DFT results

Formula  Space group  System  expt.  Method  Remark  Result
Cs2PbBr4  C2/m, No. 12  +2% biaxial strain in the (010) plane, other dimensions held  -  DFT (PBEsol)  -  min. optical phonon freq. at Γ (imag. as negative) 35.10 1/cm; average electronic part of the relative permittivity 3.634; directionally averaged long-wavelength refractive index 1.906
CoPt3  R-3m, No. 166  -  Co0.25Pt0.75 (Pm-3m): saturation moment per atom = 0.7 μB  AM05+SOC  -  net magnetic moment μ 0.70 μB per atom
MgBeGe2As2P2  C2  -  -  DFT (PBEsol)  -  mean P–neighbor distance (4 nearest neighbors) 2.347 Å; mean As–neighbor distance (4 nearest neighbors) 2.421 Å
niobium arsenide  I4_1md, No. 109  -1% biaxial strain in the (110) plane  -  r2SCAN meta-GGA  -  relative change in the (110) interplanar spacing 0.404 %
Sn4Se5  I4/m, No. 87  -  -  HSE06 hybrid DFT  -  volume per atom 27.4 Å³ per atom
CsRbCd2Sb2  P4mm, No. 99  -  -  DFT (PBEsol)  without LO-TO splitting  maximum zone-center phonon frequency (no LO-TO splitting) 140 1/cm
PdSnF6  R-3m  -  -  HSE06 hybrid DFT  -  theoretical band gap 2.33 eV
beta-cristobalite SiO2  I-42d  -  SiO2 (P42/mnm): highest zone-centre phonon = 966.2 cm⁻¹ (Raman)  MACE-MPA-0 (machine-learned potential)  without LO-TO splitting  maximum zone-center phonon frequency (no LO-TO splitting) 1092 1/cm
W8AlC3  P422  -  -  r2SCAN meta-GGA  -  electronic density of states near the Fermi level (within about 0.4 eV) 0.482 states/eV per atom; largest normal-mode wavenumber at the simulation cell's Brillouin-zone center 674.9 1/cm
Na2BiInSe4  P2/m, No. 10  -  -  r²SCAN+rVV10+SOC  -  volume per atom 25.1 Å³ per atom
ordered InAs0.4Sb0.6  R3m, No. 160  -  InAs0.4Sb0.6 (alloy, F-43m): optical gap = 0.1 eV (298 K, approximate composition of gap minimum; may be raised by Moss-Burstein shift, optical absorption)  r2SCAN meta-GGA  -  theoretical band gap 0.00 eV
LiSbS2  Pnma, No. 62  -  -  HSE06+D3(BJ)  -  Θ_D (elastic) 245.6 K
LaCuSnS3  P2_1/m, No. 11  -  -  DFT (PBEsol)  -  shear sound speed (polycrystalline) 1.778 km s⁻¹; Θ_D (elastic) 208.8 K
Pt2Pd2In  Immm, No. 71  -  -  DFT (PBEsol)  -  volume per atom 15.6 Å³ per atom
Cu2CdSiSeTe3  Cm, No. 8  -  -  r2SCAN meta-GGA  doubtful  conduction-band effective mass 0.10 m_0
IrRhIn2  P4/mmm  -  -  r²SCAN+rVV10+SOC  -  electronic density of states near the Fermi level (within about 0.2 eV) 0.410 states/eV per atom; mean Fermi velocity ⟨v_F⟩ 4.844 10⁵ m/s